Computed values

1. ordered Ga₀.₅Al₁.₅S₃ (space group R3): PET-OMat-S (machine-learned potential) (remark: without LO-TO splitting) highest Γ-point phonon frequency 382 cm⁻¹
2. ordered Hf₀.₈Zr₀.₂N (space group R3̄m), at 9 GPa: LAK theoretical bandgap energy 0.00 eV
3. tetragonal strontium stannate, under biaxial strain of -1.5% in the (100) plane: DFT (r2SCAN) mean atomic volume 13.1 Å3/atom [experimental value: unstrained SrSnO3 (Pnma): volume = 13.13 Å³/atom (diffraction)]
4. InCuCl₄ (space group Cmmm), at 6 GPa: hybrid DFT (HSE06) theoretical minimum direct energy gap 1.287 eV